DFT results

Crystal & Symmetry & Functional & Average volume per atom [Å³ per atom] & lab value \\
\hline
cobalt phosphosulphide & P2$_{1}$3 & r2SCAN meta-GGA & 13.2 & - \\
rock-salt RbF & Fm-3m & r2SCAN meta-GGA & 22.4 & volume 22.43 Å³/atom (diffraction) \\
PdV$_{2}$O$_{6}$ & P2/m & r2SCAN meta-GGA & 15.4 & - \\
Zn2SiO4 & I-42d & r2SCAN meta-GGA & 11.3 & Zn2SiO4 (R-3): volume 12.42 Å³/atom (diffraction) \\
Mg$_{7}$Mo$_{5}$Rh$_{8}$ & P4/mmm & r2SCAN meta-GGA & 15.0 & - \\
Sc$_{4}$GeAs$_{3}$ & Pm$\bar{3}$m & r2SCAN meta-GGA & 20.6 & - \\
Nb$_{2}$TeSeCl$_{2}$ & P3m1 & r²SCAN+D4 & 22.6 & - \\
YbPb2 & Cmmm & r2SCAN meta-GGA & 28.7 & - \\
indium trichloride & C2/m & rev-vdW-DF2 & 26.8 & - \\
NaAgSnO$_{3}$ & C2/m & r2SCAN meta-GGA & 12.9 & - \\
LiBaCl$_{3}$ & P4/mbm & HSE06 hybrid DFT & 23.9 & - \\
Li$_{5}$Pt$_{3}$Sb$_{3}$ & P3m1 & r2SCAN meta-GGA & 18.2 & - \\